Computed values

Compound & Symmetry & System & Theory & Remark & Result & lab value \\
\hline
In2HfWO7 & Cm & - & PET-OMat-S (machine-learned potential) & - & shear modulus (Hill average) 29.30 GPa; Young's modulus (Hill average) 80.34 GPa & - \\
trigonal HgZn$_5$STe$_5$ & P3m1, #156 & - & r²SCAN & - & shear modulus (Hill average) 21.76 GPa; Young's modulus (Hill average) 56.99 GPa; elastic constant C11 77.68 GPa; elastic constant C12 37.05 GPa; elastic constant C13 29.52 GPa & - \\
tetragonal Li$_2$PbWO$_6$ & P4/m, #83 & - & PET-MAD-S 1.6 (machine-learned potential) & - & shear modulus (Hill average) 58.19 GPa; Young's modulus (Hill average) 152.6 GPa; elastic constant C11 192.9 GPa; elastic constant C12 113.2 GPa; elastic constant C13 56.56 GPa; elastic constant C33 399.6 GPa & - \\
2H-Si$_{0.5}$Ge$_{0.5}$ & - & - & GFN1-xTB (tight binding) & - & shear modulus (Hill average) 38.04 GPa; Young's modulus (Hill average) 97.74 GPa; elastic constant C11 133.0 GPa; elastic constant C12 52.36 GPa; elastic constant C13 39.82 GPa; elastic constant C33 150.7 GPa & - \\
cubic CoAl & Pm$\bar{3}$m, #221 & same cell size and shape as IrAl & MACE-MPA-0 (machine-learned potential) & - & shear modulus (Hill average) 64.30 GPa; Young's modulus (Hill average) 148.2 GPa; elastic constant C11 135.7 GPa; elastic constant C12 38.69 GPa; elastic constant C44 77.64 GPa; Poisson's ratio (Hill average) 0.152 & unstrained CoAl (B2, Pm-3m): Young's modulus = 294 GPa \\
InGaS2 & P-6m2 & - & PET-OMat-S+D3(BJ) (machine-learned potential) & - & shear modulus (Hill average) 18.01 GPa; Young's modulus (Hill average) 45.48 GPa; elastic constant C11 87.56 GPa; elastic constant C12 26.69 GPa; elastic constant C13 11.25 GPa; elastic constant C33 40.24 GPa & - \\
monoclinic PdFe$_2$ & C2/c, #15 & - & EAM (force field) & - & shear modulus (Hill average) 44.60 GPa; Young's modulus (Hill average) 122.3 GPa; Poisson's ratio (Hill average) 0.371; longitudinal speed of sound in a polycrystal 4.802 km/s; transverse speed of sound in a polycrystal 2.176 km/s; elastic Debye temperature 312.1 K & - \\
Heusler AuAgZn$_2$ & - & - & PET-OMAD-S (machine-learned potential) & - & shear modulus (Hill average) 25.85 GPa; Young's modulus (Hill average) 72.32 GPa; elastic constant C11 127.4 GPa; elastic constant C12 114.7 GPa; elastic constant C44 59.24 GPa; Poisson's ratio (Hill average) 0.399 & - \\
Li4PbSe2I2 & P4/mmm & - & PET-MAD-S 1.6 (machine-learned potential) & - & shear modulus (Hill average) 12.12 GPa; Young's modulus (Hill average) 31.21 GPa; elastic constant C11 41.73 GPa; elastic constant C12 22.29 GPa; elastic constant C13 15.71 GPa; elastic constant C33 33.39 GPa & - \\
AgPb & Pm-3m & - & PET-OMat-S (machine-learned potential) & - & shear modulus (Hill average) 5.78 GPa; Young's modulus (Hill average) 16.65 GPa; elastic constant C11 48.65 GPa; elastic constant C12 45.64 GPa; elastic constant C44 12.94 GPa; Poisson's ratio (Hill average) 0.441 & - \\
CsCl-type FeRh & - & - & MACE-MPA-0 (machine-learned potential) & - & shear modulus (Hill average) 59.65 GPa; Young's modulus (Hill average) 162.6 GPa; elastic constant C11 229.5 GPa; elastic constant C12 182.4 GPa; elastic constant C44 109.1 GPa; Poisson's ratio (Hill average) 0.363 & Young's modulus = 170 GPa (measured Young's modulus) \\
InAl5As2Sb4 & P3m1 & - & PET-MAD-S 1.6 (machine-learned potential) & - & shear modulus (Hill average) 28.18 GPa; Young's modulus (Hill average) 71.96 GPa; elastic constant C11 95.18 GPa; elastic constant C12 35.25 GPa; elastic constant C13 28.82 GPa; elastic constant C33 107.0 GPa & - \\
triclinic Na$_4$Mg$_2$SeS$_3$ & P1, #1 & - & SevenNet-l3i5 (machine-learned potential) & - & shear modulus (Hill average) 11.75 GPa; Young's modulus (Hill average) 30.17 GPa; highest zone-centre vibration of the computed cell 302.1 cm⁻¹; energy relative to the Fmm2 order 0.756 meV/atom; Poisson's ratio (Hill average) 0.284; longitudinal speed of sound in a polycrystal 4.400 km/s & - \\
K2PdF4 & P4/mmm & - & PET-MAD-S 1.6 (machine-learned potential) & - & shear modulus (Hill average) 13.49 GPa; Young's modulus (Hill average) 34.36 GPa; elastic constant C11 49.99 GPa; elastic constant C12 12.56 GPa; elastic constant C13 15.40 GPa; elastic constant C33 41.56 GPa & - \\
half-Heusler LiZnAs & F-43m & - & PBE+D3(BJ) & - & shear modulus (Hill average) 45.36 GPa; Young's modulus (Hill average) 109.0 GPa; elastic constant C11 110.6 GPa; elastic constant C12 35.82 GPa; elastic constant C44 51.62 GPa & - \\
monoclinic ScVAlAs & Pm, #6 & - & PET-OMat-S (machine-learned potential) & - & shear modulus (Hill average) 46.47 GPa; Young's modulus (Hill average) 120.2 GPa & - \\
Cu2ScGaO4 & P-3m1 & - & PBE & - & shear modulus (Hill average) 48.68 GPa; Young's modulus (Hill average) 130.7 GPa; elastic constant C11 198.5 GPa; elastic constant C12 73.37 GPa; elastic constant C13 93.43 GPa & - \\
tetragonal VTaNbC$_3$ & I4mm, #107 & - & SevenNet-l3i5 (machine-learned potential) & - & shear modulus (Hill average) 164.6 GPa; Young's modulus (Hill average) 425.0 GPa; elastic constant C11 576.5 GPa; elastic constant C12 311.1 GPa; elastic constant C13 144.5 GPa; elastic constant C33 697.9 GPa & - \\
Al4PAs2Sb & Amm2 & - & PET-OMat-S (machine-learned potential) & - & shear modulus (Hill average) 35.38 GPa; Young's modulus (Hill average) 89.46 GPa & - \\
rock-salt InN & Fm-3m & - & GFN1-xTB (tight binding) & - & shear modulus (Hill average) 71.86 GPa; Young's modulus (Hill average) 180.7 GPa; elastic constant C11 288.4 GPa; elastic constant C12 41.99 GPa; elastic constant C44 49.30 GPa; Poisson's ratio (Hill average) 0.257 & - \\
3C-SiC & F-43m & - & PBEsol & - & shear modulus (Hill average) 187.1 GPa; Young's modulus (Hill average) 437.8 GPa; elastic constant C11 389.1 GPa; elastic constant C12 137.0 GPa; elastic constant C44 243.8 GPa & shear modulus = 192 GPa (zinc blende (3C, beta), quoted earlier experiment), Young's modulus = 450 GPa (polycrystal, CVD, average of commercial grades), C11 = 390 GPa (cubic), C12 = 146 GPa (β (zincblende)), C44 = 256 GPa (zinc blende (3C, beta), quoted earlier experiment) \\
monoclinic Cu$_3$In$_2$AlO$_6$ & C2/m, #12 & - & SevenNet-0 (machine-learned potential) & - & shear modulus (Hill average) 36.53 GPa; Young's modulus (Hill average) 100.5 GPa; Poisson's ratio (Hill average) 0.376; longitudinal speed of sound in a polycrystal 5.629 km/s; transverse speed of sound in a polycrystal 2.506 km/s; elastic Debye temperature 358.7 K & - \\
L12 AuPd$_3$ & - & - & PET-OMAD-S (machine-learned potential) & - & shear modulus (Hill average) 39.98 GPa; Young's modulus (Hill average) 111.4 GPa; elastic constant C11 201.1 GPa; elastic constant C12 158.9 GPa; elastic constant C44 61.25 GPa & - \\
tetragonal ordered Sn$_{0.5}$Ge$_{0.5}$Te & P4/mmm, #123 & - & LDA & doubtful & shear modulus (Hill average) 36.30 GPa; Young's modulus (Hill average) 89.14 GPa; elastic constant C11 99.61 GPa; elastic constant C12 64.99 GPa; elastic constant C13 0.55 GPa; elastic constant C33 160.1 GPa & - \\